- silver gold fluoride (Ag2AuF) (R3m, #160): DFT-r2SCAN V/N 15.9 Å³/atom
- NaPb (P4/mmm): DFT-r2SCAN V/N 27.9 Å³/atom; vs measured: NaPb (I41/acd): volume = 31.04 Å³/atom (diffraction)
- cerium praseodymium fluoride (CePrF6) (P321, #150), ion: F, by: vacancy, directions: 3: r2SCAN (on a learned potential's structures, which DFT didn't relax again where its forces were small, with any size correction from that potential's own relaxations) (remark: here with no correction for the supercell's size) 3D F vacancy migration barrier 0.20 eV
- cesium lanthanum sulfide (Cs2La2S3) (R-3m, #166): rev-vdW-DF2 V/N 36.0 Å³/atom
- half-Heusler ScPtSb (110), atoms: as cut: r2SCAN+rVV10 semilocal IP 4.27 eV, electron affinity (semilocal DFT) 3.52 eV
- Y7Cu16TaO32 (P2): r2SCAN+U density ρ 6.45 g/cm^3, E_compound − E_competing phases 30 meV/atom, density of states at the Fermi level 0.14 per eV per atom
- C49 hafnium digermanide (001): DFT-r2SCAN E_vac − EF 4.26 eV
- ScAlTeO6 (P42nm, #102): r2SCAN+rVV10 CBM effective mass 0.66 m₀